First-principles data

r²SCAN predicts that Ga2FeAsS3 (Cm) (remark: not the ground state) has a maximum atom-resolved spin moment of 3.660 μB. r²SCAN gives ZnCN2 (I-42d) (uniaxially strained by -1.5% along [110]) a lattice parameter a of 8.722 angstrom, a cell parameter along the c axis of 5.442 angstrom, a crystal density of 3.383 g/cm^3, an avg. NN distance rNN of 1.410 angstrom, a shortest N–neighbor distance in the first coordination shell of 1.222 angstrom and a first-shell N bond distance (max.) of 1.224 angstrom. When unstrained ZnCN2 (I-42d) is measured, a = 8.805, c = 5.433 Å (single crystal, 293 K, single-crystal X-ray diffraction). LDA gives Hf6C (P-31m) a calculated band gap Eg of 0.0 eV. GGA-PBEsol gives AlGeP (R3m) an atomic volume of 21 Å^3/atom. PET-MAD-S 1.6 (machine-learned potential) predicts that KTlLi4Nb2S8 (Pm) has an atomic volume of 27 Å^3/atom. GGA-PBEsol gives HgBe4SSe4 (R3m) a softest optical mode frequency at q = 0 (negative if unstable) of 22.08 1/cm. LDA predicts that La3In2 (I4/mmm) has an electronic density of states near the Fermi level (within about 0.2 eV) of 1.219 states/eV per atom. LDA predicts that Sc6AlSnC2 (Fm-3m) has an enthalpy of formation of -0.8 eV atom⁻¹. HSE predicts that CuCdGaS3 (Cm) has a calculated band gap Eg of 1.4 eV. PET-OMat-S (machine-learned potential) gives TaWGe2 (Pm) a softest optical mode frequency at q = 0 (negative if unstable) of 50.57 1/cm. TPSS gives PtTe2 (P-3m1) an atomic volume of 25 Å^3/atom. Experimentally, it has a volume of 24.43 Å³/atom (diffraction). rVV10 predicts that In2AsPSe8 (P1) has an enthalpy of formation of -0.2 eV atom⁻¹. MACE-MPA-0+D3(BJ) (machine-learned potential) predicts that Cd2Mg5Se7 (R3m) has an atomic volume of 27 Å^3/atom. GGA-PBEsol gives W5TaAl2 (P-4m2) a calculated band gap Eg of 0.0 eV. GGA-PBEsol predicts that Zr4Ga2CN (P-3m1) has an elastic stiffness coefficient c44 of 104.3 GPa, a ν_VRH of 0.231, an aggregate compressional wave velocity VP of 6.328 km s⁻¹, a transverse elastic wave velocity in the polycrystal of 3.744 km s⁻¹ and an elastic Debye temperature θD of 488.2 K. GGA-PBEsol gives AuRhO2 (R-3m) a me* of 0.51 mₑ. PET-OMAD-S (machine-learned potential) gives InGa2AlSbP3 (Pm) an atomic volume of 23 Å^3/atom. LAK predicts that Sr2IrGe (R3m) (remark: doubtful: it includes the strain energy of another functional's geometry) has an enthalpy of formation of -0.6 eV atom⁻¹. r2SCAN+D3(BJ)-ATM gives CdHgSTe (R3m) an atomic volume of 30 Å^3/atom. PBE0 gives BTe (R-3m) a calculated band gap Eg of 2.8 eV. CHGNet 0.3.0 (machine-learned potential) predicts that NbVB8 (C2/m) (at 6 GPa) has an atomic volume of 8 Å^3/atom. PET-OMat-S (machine-learned potential) gives CaLaRhNi (Amm2) an atomic volume of 23 Å^3/atom. GGA-PBEsol gives CsAgAlF6 (C2) an enthalpy of formation of -2.6 eV atom⁻¹. GGA-PBEsol gives CuZn2AlS4 (I-4) (remark: without LO-TO splitting) a highest optical phonon frequency at Γ of 437 1/cm.